First-principles data

Ge3Te4 (#166), (0001)-oriented surface by r2SCAN+D4 → work function 4.9 eV
cristobalite-type BAsO4 by DFT (r2SCAN) → formation energy -1.8 eV/atom
hexagonal GaYO3 (#185) by AMSET without the carriers' screening of phonons (r2SCAN's bands fitted to HSE06's, with spin-orbit coupling) → mobility of electrons at 900 K by AMSET 11 cm²/(V s), peak power factor with electrons at 900 K by AMSET 2.5 μW/(cm K²), Seebeck coefficient with 10¹⁹ electrons per cm³ at 900 K by AMSET -295 μV/K, peak figure of merit with electrons at 900 K for an assumed lattice 0.18, mobility of electrons at 900 K by AMSET along the second-best axis 11 cm²/(V s), rate at which polar phonons scatter electrons in the pure crystal at 900 K 370.3 per ps
Ni4CaO6 (#63) by r2SCAN+rVV10 → transmittance of daylight through a film 10 nm thick 53 %, plasmonic quality −ε1/ε2 at 633 nm 0.00, reflectance at 633 nm 27 %, contrast of the reflectance between polarisations at 633 nm 5 points
TiPb15O17 (#25) by r2SCAN+rVV10 → magnetic moment 0.0 μB/atom
D023 Pd3Mn by DFT (r2SCAN) → volume 15 Å³/atom [expt.: volume = 14.83 Å³/atom (diffraction)]
Zr4Pt2N (Fd-3m) by r2SCAN+rVV10 → formation energy -1.3 eV/atom
BaCu2Ge (R-3m), spin-orbit: if heavy by phonons alone in r2SCAN, at 300 K → phonon-limited resistivity at 300 K in r2SCAN, with any correction for spin-orbit coupling 35.27 μΩ cm, mean free path of electrons at 300 K in r2SCAN, with any correction for spin-orbit coupling 5.5 nm
zinc-blende CdTe (F-43m), temperature: 300 by hybrid DFT (HSE06) → lattice thermal conductivity in its best direction at 300 K by the Boltzmann equation in HSE06 6.81 W/(m K), mean lattice thermal conductivity with one isotope of each element at 300 K by the Boltzmann equation in HSE06 6.93 W/(m K), share of the heat-carrying phonons' scattering that is by four-phonon collisions at 300 K by the Boltzmann equation in HSE06 23.8 %, free path beyond which half of the heat is carried at 300 K by the Boltzmann equation in HSE06 180.3 nm, lattice thermal conductivity along a at 300 K by the Boltzmann equation in HSE06 6.81 W/(m K), lattice thermal conductivity along b at 300 K by the Boltzmann equation in HSE06 6.81 W/(m K) [expt.: thermal conductivity = 6.3 W/(m K) (cubic, 300 K)]
MnFeGaO4 (Imma) by r2SCAN+U → formation energy -1.9 eV/atom
SnCdCs2O4 (#82) by hybrid DFT (HSE06) → theoretical band gap 3.4 eV
Th2N2Te (#139) by r2SCAN, at 300 K with vibrations → volume at 300 K with vibrations by r2SCAN 22.42 Å³ per atom [expt.: volume = 21.81 Å³/atom (diffraction)]
CaNaBO3 (#7) by DFT (r2SCAN) → bulk modulus 73 GPa
Be2TeSe (I-42d) by Boltzmann equation in the hybrid HSE06 → share of the lattice thermal conductivity that is tunnelling between modes at 300 K by the Boltzmann equation in HSE06 0.00 %, ratio of the best direction's lattice thermal conductivity to the worst's at 300 K by the Boltzmann equation in HSE06 1.01, lattice thermal conductivity in its worst direction at 300 K by the Boltzmann equation in HSE06 46.13 W/(m K), mean width of the phonons, as a share of their frequency, at 300 K by the Boltzmann equation in HSE06 0.20 %, mean lattice thermal conductivity in HSE06 at 300 K 46.3 W/(m K)
rock-salt CaPo by Boltzmann equation in r2SCAN → share of the lattice thermal conductivity that is tunnelling between modes at 300 K by the Boltzmann equation in r2SCAN 0.65 %, ratio of the best direction's lattice thermal conductivity to the worst's at 300 K by the Boltzmann equation in r2SCAN 1.00, lattice thermal conductivity in its worst direction at 300 K by the Boltzmann equation in r2SCAN 8.04 W/(m K), mean width of the phonons, as a share of their frequency, at 300 K by the Boltzmann equation in r2SCAN 2.23 %, mean lattice thermal conductivity at 300 K by the Boltzmann equation in r2SCAN 8.04 W/(m K), mean lattice thermal conductivity in r2SCAN at 300 K in grains of 50 nm 3.4 W/(m K)
Bi2CaTe4 (#166) by r2SCAN's bands fitted to HSE06's (with spin-orbit coupling) → band gap of the bands used, in HSE06 with spin-orbit coupling 0.13 eV
Sc2IrO6 (P42/mnm) by hybrid DFT (HSE06) → theoretical band gap 1.5 eV
In2ZnSe4 (#164) by HSE06+D3 → theoretical least direct gap 0.94 eV, density 5.73 g/cm³, energy above competing phases 69 meV/atom [expt.: In2ZnSe4 (alloy, I-42m): smallest direct gap = 1.82 eV; In2ZnSe4 (defect chalcopyrite, I-4): density = 5.44 g/cm³]
olivine-type ScLiGeO4 by r2SCAN+U → theoretical least direct gap 4.79 eV
RbBe2BO3F2 (#155) by BSE on r2SCAN → linear dichroism of the Be K edge 7.17 Mb, depth of the Be K edge's first peak under the conduction band by the Bethe-Salpeter equation -0.9 eV
Mg3Te2Se (#36) by r2SCAN+rVV10 → theoretical band gap 3.1 eV
Ag2CdSiSe4 (I-4) by hybrid DFT (HSE06) → theoretical least direct gap 1.84 eV
ordered Hf0.25Zr0.75O2 (#1) by DFT (r2SCAN) → shear modulus 109 GPa, Young's modulus 280 GPa
NbO5As (#85), carriers: electrons by HSE06 with spin-orbit coupling where it matters, over all directions → electron effective mass 0.81 m_e
Ca2Bi2O2Se3 (C2/m) by BSE on r2SCAN → linear dichroism of the O K edge 3.62 Mb
MoTeSe (P63mc) by r2SCAN+rVV10 → volume 23 Å³/atom
CaCr3P4O14 (#14) by r2SCAN+U (remark: the crystal is unstable) → energy given off in reacting with ice 1.50 eV per molecule
Sc4C2S (Cmcm) by r2SCAN, with independent particles → film's extinction coefficient k at 365 nm 1.71, film's refractive index n at 365 nm 2.60
PtNbSi (#62) by the Boltzmann equation for a metal (r2SCAN, scaled by Ziman's formula, with PBEsol's spin-orbit correction) → phonon-limited resistivity at 77 K by Ziman's formula in r2SCAN, with any correction for spin-orbit coupling 22.79 μΩ cm
ordered PtIn0.5Ga0.5 (#11) by r2SCAN, from the optical spectrum → plasma energy of the free electrons 6.27 eV
σ-Ni2P2O7, temperature: 500 by r2SCAN+U (remark: without scattering by spins) → lattice thermal conductivity in its best direction at 500 K by the Boltzmann equation in r2SCAN+U 2.46 W/(m K), mean lattice thermal conductivity with one isotope of each element at 500 K by the Boltzmann equation in r2SCAN+U 2.27 W/(m K), lattice thermal conductivity along a at 500 K by the Boltzmann equation in r2SCAN+U 2.35 W/(m K), lattice thermal conductivity along b at 500 K by the Boltzmann equation in r2SCAN+U 2.24 W/(m K), lattice thermal conductivity along c at 500 K by the Boltzmann equation in r2SCAN+U 2.17 W/(m K)
KTaO3 (Pm-3m) by r2SCANh (remark: without LO-TO splitting) → highest zone-center phonon 536 cm-1 [expt.: highest zone-centre phonon = 543 cm⁻¹ (powder, 300 K, infrared reflectivity)]